Compound; Symmetry; Method; Remark; ΔE_f [eV per atom]; measured
Hg2Zn4S3Se3; #156; GGA-PBEsol; -; -0.53; -
LiAgGa2Se4; #121; r²SCAN+D3(BJ); doubtful: it includes the strain energy of another functional's geometry; -0.76; -
In2HfCl2Br4; #12; GGA-PBEsol; -; -1.29; -
VPt2; #139; DFT-LDA; -; -0.42; VPt2 (Immm): formation enthalpy = -111.6 kJ/mol (direct synthesis calorimetry at 1473 K)